First-principles data

At the GFN1-xTB (tight binding) level, ordered Al0.2In0.4Ga0.4P in I-4m2 shows an average volume per atom of 23.5 A^3/atom.
At the PBE+D3 level, α-MgCl2 in R-3m shows an average volume per atom of 22.7 A^3/atom. In the lab, it shows a volume of 21.88 Å³/atom (diffraction).